Pb₂AlTaO₆ (lead aluminum tantalum oxide) (Fm-3m, #225), titanium substitutional on aluminum (Ti_Al), sublattice concentration 1/4
functional: r2SCAN
remark: doubtful: the run may have ended in a false, metastable or unconverged electronic or spin state
total spin moment m_s of the cell: 0.931 μ_B
maximum site-projected spin moment: 0.486 μ_B

Y₂PtAl intermetallic (P4/mmm, #123), (110) facet, d_slab = 5.0 Å
functional: SG4
remark: doubtful: it includes the strain energy of another functional's geometry
specific surface energy: 1.31 J m⁻²

RuNi₂Al₃ intermetallic (P4/mmm, #123)
functional: LDA
DOS within ~0.2 eV of E_F: 0.373 states/eV per atom

WMoPd4 (P4/mmm), Nb substituting for W, 1 in 9
functional: r2SCAN+SOC
DOS within ~0.4 eV of E_F: 0.715 states/eV per atom

AlIn₄P₄Sb (100) surface (I-4m2, #119), d_slab = 8.4 Å
functional: MS0
remark: doubtful: it includes the strain energy of another functional's geometry
specific surface energy: 0.63 J m⁻²

Y₂MnPt₃Si₄ (yttrium manganese platinum silicide) (P-4m2, #115), magnesium substitutional on manganese (Mg_Mn), sublattice concentration 1/4
functional: PBEsol+DMFT
largest long-lived d-shell local moment in the paramagnetic state: 3.116 μ_B
largest instantaneous d-electron local moment: 3.361 μ_B

ScPdZn4 (F-43m)
functional: HSE06
DOS within ~0.4 eV of E_F: 0.517 states/eV per atom

ZrVTe₄ (zirconium vanadium telluride), neutral tellurium vacancy (Vac_Te) (next to 1 V and 2 Zr) in a sheet, 36-atom supercell
functional: PBEsol
remark: doubtful
workfunction: 4.82 eV

Hf2ZrSiC4 (P3m1), B substituting for Si, 1 in 4
functional: HSE06
remark: doubtful: it includes the strain energy of another functional's geometry
energy of substitution: 2.02 eV

Sc₄Al₃N₇ (scandium aluminum nitride) (R3m, #160)
functional: HSE06
theoretical largest energy gap near the Fermi level: 1.364 eV
theoretical E_gap (HOMO-LUMO): 1.364 eV

Ti3Ni5 (P4/mmm), (110) surface, 8.7 Å film
functional: WC
remark: doubtful: it includes the strain energy of another functional's geometry
specific surface energy: 2.27 J m⁻²

Ca₅InGa₂ intermetallic (Fmmm, #69), neutral calcium-on-gallium antisite (Ca_Ga), 32-atom supercell
functional: PBEsol
DOS within ~0.4 eV of E_F: 0.812 states/eV per atom

hafnium(IV) nitride (001) surface (C2/m, #12), d_slab = 5.4 Å
functional: r2SCAN
specific surface energy: 1.55 J m⁻²

AlGa₃P₂Sb₂ (Pm, #6), germanium substitutional on gallium (Ge_Ga) (site 3 of 3), sublattice concentration 1/12
functional: LDA
theoretical E_gap (HOMO-LUMO): 0.000 eV

ScCu₆Si₂ (scandium copper silicide) (P4/mmm, #123), neutral silicon vacancy (V_Si), 36-atom supercell
functional: r2SCAN
avg. 1NN radial relaxation around the defect (+ outward, − inward): -0.136 Å
largest host-atom relaxation distance: 0.305 Å

TaNb₂MoC₂ (tantalum niobium molybdenum carbide) (P3m1, #156), silicon substitutional on carbon (Si_C) (next to 6 Nb), sublattice concentration 1/8
functional: rev-vdW-DF2
remark: doubtful: it includes the strain energy of another functional's geometry
energy of substitution: 3.55 eV

AlGa₂B₃As₆ (P1, #1)
functional: PBEsol
remark: doubtful: it relaxed to a cell whose proportions differ from the given one's by over 8%
theoretical largest energy gap near the Fermi level: 0.264 eV
theoretical E_gap (HOMO-LUMO): 0.264 eV

Nb3S (C2), Se substituting for S, 1 in 8
functional: r2SCAN+D3(BJ)
DOS within ~0.4 eV of E_F: 0.584 states/eV per atom

chalcopyrite magnesium silicon phosphide (I-42d, #122), ruthenium substitutional on magnesium (Ru_Mg), sublattice concentration 1/10
functional: SOGGA
energy of substitution: 2.26 eV

Nb₂Fe₃Co intermetallic (R-3m, #166)
functional: PBEsol+DMFT
largest long-lived d-shell local moment in the paramagnetic state: 0.891 μ_B
largest instantaneous d-electron local moment: 2.034 μ_B

ε-ditungsten carbide (11-20) surface, d_slab = 10.4 Å
functional: BEEF-vdW
workfunction: 4.14 eV
lab value: W2C (phase not stated): work function = 3.85 eV (polycrystal, carburised W wire, phase presumed W2C, Richardson constant A = 0.35 A/cm2/K2, thermionic emission)

ErPt intermetallic (Pnma, #62)
functional: PBEsol
ΔE_f: -1.15 eV/atom
lab value: formation enthalpy = -237 kJ/mol, or -1.23 eV/atom (powder, direct synthesis calorimetry)

zinc blende indium nitride
functional: HSE06
theoretical largest energy gap near the Fermi level: 0.516 eV
theoretical E_gap (HOMO-LUMO): 0.516 eV
lab value: band gap = 0.61 eV (zincblende, direct)

TiMnCoSn intermetallic (F-43m, #216)
functional: HSEsol
theoretical E_g: 0.93 eV